Computed values

| crystal | symmetry | case | theory | remark | result | experimental value |
|---|---|---|---|---|---|---|
| Al2InP2N | Imm2, #44 | - | HSE06 | - | computed smallest direct gap 1.810 eV | - |
| GeSi5N8 | F-43m, #216 | at 4 GPa | GW (G0W0@r2SCAN) | - | computed smallest direct gap 5.226 eV | - |
| AlGa2In2P5 | R3m, #160 | - | GW (G0W0@HSE06) | - | computed smallest direct gap 2.074 eV | - |
| calcium orthogermanate | Pbam, #55 | on the lattice of Ca2SnO4 | DD-RSH-CAM | - | computed smallest direct gap 5.630 eV | - |
| AlGaB2Sb4 | Pmm2, #25 | - | HSE06 | - | computed smallest direct gap 0.528 eV | - |
| arsenopyrite-type RuSbTe | - | - | DD-RSH-CAM+SOC | - | computed smallest direct gap 1.396 eV | band gap = 0.5 eV (thermal gap, from data above 500 K, resistivity vs temperature) |
| AlInB2N4 | Pm, #6 | - | SCAN | - | computed smallest direct gap 2.563 eV | - |
| calcium monophosphide | P-6m2, #187 | - | SCAN0 | - | computed smallest direct gap 2.691 eV | - |
| B1 strontium oxide | - | +1.2% biaxial strain in the (110) plane | r2SCAN | - | computed smallest direct gap 3.838 eV | unstrained SrO (NaCl structure, Fm-3m): smallest direct gap = 5.79 eV (2 K, at X) |
| Mg2Sr3BaAs4 | Cm, #8 | +1.5% uniaxial strain along [001], other dimensions held | DD-r2SCANH | - | computed smallest direct gap 1.974 eV | - |
| 2H-CuScO2 | P63/mmc, #194 | -1% uniaxial strain along [1-100] | HSE06 | - | computed smallest direct gap 3.731 eV | unstrained CuScO2 (3-layer polytype, R-3m): optical gap = 3.88 eV (powder, UV-vis absorption spectra) |
| ZnTe | P6422 | -1.6% uniaxial strain along [1-100] | GW (G0W0@r2SCAN) | - | computed smallest direct gap 1.543 eV | unstrained ZnTe (F-43m): band gap = 2.26 eV |
| Al2InN3 | Imm2, #44 | - | SCAN+rVV10 | - | computed smallest direct gap 2.207 eV | - |
| TiZrHfS6 | P3m1, #156 | - | vdW-DF3-opt2 | - | computed smallest direct gap 0.401 eV | - |
| AgNaSe | Cmme, #67 | on the lattice of NaAgS | LDA | - | computed smallest direct gap 2.196 eV | - |
| Zn2HgCdSe4 | P3m1, #156 | - | PBEsol | doubtful: the gap is so narrow that the bands may be crossed or inverted | computed smallest direct gap 0.105 eV | - |
| BiHgNaF6 | P3, #143 | - | DD-RSH-CAM | - | computed smallest direct gap 7.555 eV | - |
| Na2TaBiO6 | R3 | +0.8% biaxial strain in the (0001) plane | HSE06 | - | computed smallest direct gap 2.986 eV | - |
| bct Si | I4/mmm | +1.5% uniaxial strain along [001], other dimensions held | SCAN0 | - | computed smallest direct gap 1.541 eV | unstrained Si (diamond, Fd-3m): smallest direct gap = 3.35 eV (0 K, at zone centre) |
| CsRbSe | P4/nmm | - | HSE06 | - | computed smallest direct gap 2.663 eV | - |
| cesium telluride | Fm-3m, #225 | - | CAM-B3LYP | - | computed smallest direct gap 5.393 eV | Cs2Te (Pnma): band gap = 3.2 eV (p-type) |
| zinc-blende CdSe | F-43m | +1.2% biaxial strain in the (110) plane | HSEsol | - | computed smallest direct gap 1.246 eV | unstrained CdSe (zincblende, F-43m): band gap = 1.7 eV (300 K) |
| Sn2As2Te5 | P-3m1, #164 | +1% biaxial strain in the (0001) plane | HSE06 | - | computed smallest direct gap 0.298 eV | - |
| SnPb3Se4 | R-3m, #166 | -2% biaxial strain in the (0001) plane | HISS | - | computed smallest direct gap 0.435 eV; energy relative to the unstrained cell 6.179 meV/atom; mean in-plane stress, positive in tension -1.927 GPa | - |